Calculated properties

HSE06@PBE gives Pb$_{2}$HfSnO$_{6}$ [Pmm2, No. 25] (biaxially strained by -1% in the (010) plane) a computed smallest direct gap of 3.949 eV.
HSE06@PBE predicts that yttrium orthotantalate (YTaO$_{4}$) [Cmc2$_{1}$, No. 36] (at a pressure of 10 GPa) has a computed E$_{g}$ of 5.54 eV. In experiments on YTaO4 (phase not stated) at ambient pressure, the optical gap is 5.0 eV (luminescence excitation spectrum).
r2SCAN meta-GGA gives RuWO$_{5}$ [Amm2, No. 38] (biaxially strained by +0.75% in the (010) plane) a mean atomic volume of 13.1 Å3/atom.
SevenNet-l3i5 (machine-learned potential) predicts that β-tritin tetranitride has a polycrystalline shear modulus in the Voigt-Reuss-Hill approximation of 36.03 GPa, an E$_{VRH}$ of 97.00 GPa, a relative energy vs. the Fd$\bar{3}$m polymorph of 99.33 meV atom⁻¹, a Poisson's ratio from the Hill-averaged bulk and shear moduli of 0.346, a theoretical Vickers hardness (H$_{v}$, empirical model) of 5.441 GPa and a longitudinal wave velocity of the polycrystalline aggregate of 5.216 km s⁻¹. In the lab, Sn3N4 (Fd-3m) shows a Vickers hardness of 11 GPa (load 1 N). In the lab, Sn3N4 (γ, spinel, Fd-3m) shows a shear modulus of 64 GPa (nanoindentation).
DFT (PBE) gives CoNi$_{2}$Al$_{3}$ [P2/m, No. 10] a density of states within about 0.4 eV of the Fermi energy of 0.585 states/eV per atom and an energy per atom referenced to the P21/m atomic arrangement of 2.229 meV atom⁻¹.
r2SCAN meta-GGA predicts that SrCaCd$_{4}$As$_{4}$ [C2/m, No. 12] (at the lattice parameters of SrCaCd$_{4}$Sb$_{4}$) (remark: doubtful: the gap is so narrow that the bands may be crossed or inverted) has a computed smallest direct gap of 0.129 eV.
DFT-LDA gives Ga2AsSb [Pmn21] an E$_{form}$ of -0.22 eV/atom.
MS2 gives B1 carborundum a mean atomic volume of 8.2 Å3/atom. When SiC (51-layer polytype, R3m) is measured, the volume is 10.34 Å³/atom (diffraction).
rev-vdW-DF2 predicts that α-selenium(I) bromide ((010) in-plane biaxial strain of +1.6%, no out-of-plane cell relaxation) has a m$_{e}$* of 0.78 m₀.
rev-vdW-DF2 gives RuAsI [P$\bar{6}$m2, No. 187] (at the lattice parameters of MoAsI) an average nearest-neighbor distance of 2.629 angstrom and a mean Ru-site bond distance (CN = 6) of 2.629 angstrom.
r2SCAN meta-GGA gives HgCd3S3Te [Cm] a computed E$_{g}$ of 0.49 eV.
mBJ predicts that anatase (titanium(IV) oxide) (biaxially strained by +1.6% in the (100) plane) has a computed E$_{g}$ of 3.19 eV. In experiments on unstrained TiO2 (anatase, I41/amd), the band gap is 3.2 eV.